We ran r²SCAN on Ca2BaSb2 [No. 164] and found that its Debye characteristic temperature from elastic data is 212.0 K.
When Sc8Si3C3 [No. 5] is calculated with PBEsol, the Debye characteristic temperature from elastic data is 481.3 K.
When CdLiRbO2 [No. 156] is calculated with PBEsol, the Debye characteristic temperature from elastic data is 324.6 K.
We ran PBEsol on LaNiZnSi [R3m] and found that its Debye characteristic temperature from elastic data is 315.4 K.
When IrNaTe2 [No. 164] is calculated with PBEsol, the Debye characteristic temperature from elastic data is 212.0 K.
When Sc2TaC2 [C2/c] is calculated with PBEsol, the Debye characteristic temperature from elastic data is 547.6 K.
When ZnMg2S2Se [No. 36] is calculated with HSE06, the Debye characteristic temperature from elastic data is 317.4 K.
We ran HSE06 on AlAuNi2 [No. 123] and found that its Debye characteristic temperature from elastic data is 402.4 K.
When SnZn2Zr2 [No. 65] is calculated with HSE06, the Debye characteristic temperature from elastic data is 364.7 K.
We ran PBEsol on In4NP2As [No. 6] and found that its Debye characteristic temperature from elastic data is 276.6 K.
When FeNb3Ti2 [No. 166] is calculated with PBEsol, the Debye characteristic temperature from elastic data is 365.7 K.
When SnZn2SiO6 [No. 146] is calculated with PBEsol, the Debye characteristic temperature from elastic data is 623.6 K.
When SnCuScS3 [No. 36] is calculated with PBEsol, the Debye characteristic temperature from elastic data is 332.9 K.
When NaIrS2 [R3m] is calculated with PBEsol, the Debye characteristic temperature from elastic data is 265.9 K.
When K2NaI2Br [Immm] is calculated with vdW-DF, the Debye characteristic temperature from elastic data is 159.8 K.
When CuNiRuTa [No. 47] is calculated with HSE06, the Debye characteristic temperature from elastic data is 409.1 K.
We ran r²SCAN on In2Te5 [I4/m] and found that its Debye characteristic temperature from elastic data is 155.9 K.
When RuNi2Cu [P-6m2] is calculated with PBEsol, the Debye characteristic temperature from elastic data is 445.9 K.
When La2S3 [C2/m] is calculated with r²SCAN, the Debye characteristic temperature from elastic data is 251.9 K. Experimentally, La2S3 (I-43d) has a Debye temperature of 320 K (calorimetric, adiabatic calorimetry).
When SnCdNa2Cl6 [No. 146] is calculated with PBEsol, the Debye characteristic temperature from elastic data is 195.3 K.
When silver tetraiodomercurate(II) (Ag2HgI4) [No. 111] is calculated with PBEsol, the Debye characteristic temperature from elastic data is 101.6 K. As measured, Ag2HgI4 (I-4) has a Debye temperature of 82 K (from elastic constants, longitudinal and transverse sound velocities).
When MoCd3N4 [No. 31] is calculated with PBEsol, the Debye characteristic temperature from elastic data is 316.6 K.
We ran PBEsol on Ca2PI [R3m] and found that its Debye characteristic temperature from elastic data is 226.5 K.
We ran PBEsol on In2AgNb [No. 123] and found that its Debye characteristic temperature from elastic data is 301.1 K.
When Zn2SnHgTe4 [No. 12] is calculated with HSE06, the Debye characteristic temperature from elastic data is 196.0 K.
We ran PBEsol on Sr2CdO3 [Immm] and found that its Debye characteristic temperature from elastic data is 371.4 K.
We ran PBEsol on TiRuRh2 [P4/mmm] and found that its Debye characteristic temperature from elastic data is 489.1 K.
When Zn3BeS3Se [No. 160] is calculated with PBEsol, the Debye characteristic temperature from elastic data is 364.7 K.
We ran r²SCAN on AuPt2 [P-3m1] and found that its Debye characteristic temperature from elastic data is 198.7 K.
When CuAgBa2 [No. 160] is calculated with HISS, the Debye characteristic temperature from elastic data is 123.5 K.
We ran rev-vdW-DF2 on Au4Cs6BrCl [No. 139] and found that its Debye characteristic temperature from elastic data is 120.4 K.
When Pt2K4S2TeSe [No. 8] is calculated with r²SCAN, the Debye characteristic temperature from elastic data is 197.9 K.